DFT results

| compound | symmetry | system | method | result | measured |
|---|---|---|---|---|---|
| ordered Mg0.5Zn0.5O | #156 | +2.4% uniaxial deformation along [0001] | GGA-PBE | lattice parameter along the a axis 3.277 Å; unit cell dimension c 5.333 Å; mass per unit volume 4.074 g/cm^3; ⟨d_NN⟩ 2.001 Å; shortest Mg–neighbor distance in the first coordination shell 1.987 Å; maximum first-shell bond length around magnesium 2.015 Å | - |
| Fe2CoNi | P4/mmm | - | GGA-PBEsol | lattice parameter along the a axis 3.563 Å; unit cell dimension c 3.405 Å; mass per unit volume 8.808 g/cm^3; ⟨d_NN⟩ 2.464 Å; shortest Fe–neighbor distance in the first coordination shell 2.464 Å; maximum first-shell bond length around iron 2.519 Å | - |
| CuNi2Co | #65 | - | DFT-LDA | lattice parameter along the a axis 4.897 Å; b-axis lattice constant 6.888 Å; unit cell dimension c 2.430 Å; mass per unit volume 9.721 g/cm^3; ⟨d_NN⟩ 2.430 Å | - |
| Al2Ga4P5As | #25 | -0.5% uniaxial deformation along [010] | GGA-PBEsol | lattice parameter along the a axis 3.880 Å; b-axis lattice constant 3.860 Å; unit cell dimension c 16.48 Å; mass per unit volume 3.785 g/cm^3; ⟨d_NN⟩ 2.367 Å; shortest Ga–neighbor distance in the first coordination shell 2.358 Å | - |
| HgLa3N | #221 | external pressure of 1 GPa | GGA-PBE | lattice parameter along the a axis 5.091 Å; mass per unit volume 7.943 g/cm^3; ⟨d_NN⟩ 2.757 Å; mean bond length between the Hg site and its 12 nearest neighbours 3.600 Å | - |
| TaBaO3 | #221 | - | GGA-PBE | lattice parameter along the a axis 4.117 Å; mass per unit volume 8.714 g/cm^3; ⟨d_NN⟩ 2.229 Å | - |
| ZrPbO3 | #38 | -1.5% uniaxial deformation along [010] | GGA-PBEsol | lattice parameter along the a axis 4.134 Å; b-axis lattice constant 5.776 Å; unit cell dimension c 6.035 Å; mass per unit volume 7.985 g/cm^3; ⟨d_NN⟩ 2.096 Å; shortest Pb–neighbor distance in the first coordination shell 2.364 Å | ZrPbO3 (Amm2): a = 4.134, b = 5.89, c = 5.897 Å (diffraction, on the paper's own axes); unstrained ZrPbO3 (Pbam): density = 8.3 g/cm³ |
| NbKS3 | #160 | +1.5% uniaxial deformation along [0001] | GGA-PBE | lattice parameter along the a axis 6.901 Å; unit cell dimension c 8.836 Å; mass per unit volume 3.120 g/cm^3; ⟨d_NN⟩ 2.510 Å; shortest S–neighbor distance in the first coordination shell 2.275 Å; maximum first-shell bond length around sulfur 2.275 Å | - |
| SnSSe | #156 | +0.8% biaxial strain parallel to (0001) | PBE+D3(BJ) | lattice parameter along the a axis 3.776 Å; unit cell dimension c 23.57 Å; mass per unit volume 5.243 g/cm^3; ⟨d_NN⟩ 2.654 Å; shortest Sn–neighbor distance in the first coordination shell 2.608 Å; maximum first-shell bond length around tin 2.714 Å | - |
| CuInI4 | R-3m | -3% biaxial strain in the (0001) plane | PBE+D3(BJ) | lattice parameter along the a axis 3.964 Å; unit cell dimension c 80.59 Å; mass per unit volume 6.233 g/cm^3; ⟨d_NN⟩ 2.905 Å; shortest In–neighbor distance in the first coordination shell 3.037 Å; maximum first-shell bond length around indium 3.042 Å | - |
| YbSnWO6 | P4mm | at 9 GPa | GGA-PBEsol | lattice parameter along the a axis 3.810 Å; unit cell dimension c 7.874 Å; mass per unit volume 8.303 g/cm^3; ⟨d_NN⟩ 1.955 Å; shortest W–neighbor distance in the first coordination shell 1.837 Å; maximum first-shell bond length around tungsten 1.907 Å | - |
| FeB-type TiSi | - | external pressure of 5 GPa | GGA-PBEsol | lattice parameter along the a axis 6.372 Å; b-axis lattice constant 3.591 Å; unit cell dimension c 4.919 Å; mass per unit volume 4.482 g/cm^3; ⟨d_NN⟩ 2.445 Å; shortest Si–neighbor distance in the first coordination shell 2.370 Å | TiSi (Pnma): a = 6.55, b = 3.64, c = 4.99 Å (published cell of synthetic TiSi, on the paper's own axes); TiSi (Pnma) at ambient pressure: density = 4.21 g/cm³ (X-ray) |
| Ni4Co2W6B | #227 | - | GGA-PBE | lattice parameter along the a axis 10.95 Å | - |
| GeBi2Sb2Se7 | P3m1 | - | rVV10 | lattice parameter along the a axis 4.159 Å; unit cell dimension c 22.55 Å; mass per unit volume 6.326 g/cm^3; ⟨d_NN⟩ 2.896 Å; shortest Sb–neighbor distance in the first coordination shell 2.856 Å; maximum first-shell bond length around antimony 3.074 Å | - |
| Ga3Cd5 | #47 | +3% biaxial strain parallel to (010) | GGA-PBEsol | lattice parameter along the a axis 3.070 Å; b-axis lattice constant 4.026 Å; unit cell dimension c 13.38 Å; mass per unit volume 7.746 g/cm^3; ⟨d_NN⟩ 3.017 Å; shortest Ga–neighbor distance in the first coordination shell 2.998 Å | - |
| rock salt YSe | - | - | GGA-PBEsol | lattice parameter along the a axis 5.684 Å; mass per unit volume 6.072 g/cm^3; ⟨d_NN⟩ 2.842 Å | a = 5.71 Å (rock-salt) |